Crystal & Space group & Case & Method & Remark & Result & measured \\
\hline
monoclinic As₂Ca₃La₃PS₃ & Cm & keeping the Ca₃Y₃As₂PS₃ lattice & HSE06 & - & theoretical energy band gap 0.89 eV & - \\
Ir2Bi5O12 & C2/m & - & SevenNet-0 (machine-learned potential) & - & ΔE_f -1.10 eV per atom & - \\
cubic cupric oxide & Fm3̄m & - & SevenNet-l3i5 (machine-learned potential) & - & v_L (polycrystal) 5.627 km/s; S-wave velocity of the polycrystalline material 2.279 km/s; Debye temperature from elastic constants 362.6 K & CuO (C2/c): Debye temperature 390 K (calorimetric, low-temperature heat capacity) \\
tetragonal Ag₆As₂Sr & P4/mmm & - & LDA & - & density of states within about 0.2 eV of the Fermi energy 0.330 states/eV per atom & - \\
tetragonal NiPd₁₂Sn₃ & P4/mmm & - & PBEsol & - & ΔE_f -0.38 eV per atom & - \\
SrSnTi2O6 & R3 & at 4 GPa & HSE06 & - & theoretical minimum direct band gap 3.191 eV & - \\
trigonal Mo₄Ta₃V₂ & P3̄m1 & - & PBEsol & - & atomic volume 15.5 Å³ per atom & - \\
Ba2ZnP2 & Cmc21 & - & WC & doubtful: it includes the strain energy of another functional's geometry & ΔE_f -0.96 eV per atom & - \\
IrAgCu2Al4 & P3m1 & - & PBEsol & - & density of states within about 0.2 eV of the Fermi energy 0.233 states/eV per atom & - \\
tetragonal CdNi₂Ta & P4/mmm & - & r2SCAN+rVV10 & - & density of states within about 0.2 eV of the Fermi energy 0.443 states/eV per atom; ⟨v_F⟩ 4.529 10⁵ m/s & - \\
orthorhombic copper selenophosphate & Pmn2₁ & uniaxial strain ε = +2% along [100] & GW (G₀W₀@r2SCAN) & doubtful: the result may owe much to the strain of another method's geometry & theoretical minimum direct band gap 0.601 eV & unstrained Cu3PSe4 (Pmn21): band gap 1.35 eV (optical band gap) \\
Ni4In5 & I4/mmm & - & r2SCAN+rVV10 & - & theoretical energy band gap 0.00 eV & - \\
tetragonal Co₆SbSi & P4/mmm & uniaxial strain ε = -1.5% along [001] & PBEsol & - & lattice parameter a 3.577 angstrom; cell length c 6.922 angstrom; density ρ 9.440 g/cm^3; mean nearest-neighbor separation 2.428 angstrom; shortest Si–neighbor distance in the first coordination shell 2.394 angstrom; longest Si–neighbour distance in the first coordination sphere 2.529 angstrom & - \\
h-ditungsten trinitride & - & uniaxial strain ε = +2.4% along [0001] & rVV10 & - & density of states within about 0.2 eV of the Fermi energy 0.407 states/eV per atom; strain energy per atom 1.910 meV per atom; uniaxial tensile stress (negative in compression) 1.966 GPa & - \\
wurtzite indium phosphide & - & - & GFN1-xTB (tight binding) & - & atomic volume 26.7 Å³ per atom & InP (F-43m): volume 25.03 Å³/atom (diffraction) \\
hexagonal Os₂Pu & P6₃/mmc & - & PBEsol & - & density of states within about 0.4 eV of the Fermi energy 2.166 states/eV per atom; spin polarisation of the electronic states near the Fermi level 57.47 %; max. atomic spin moment m_s 4.678 μ_B & - \\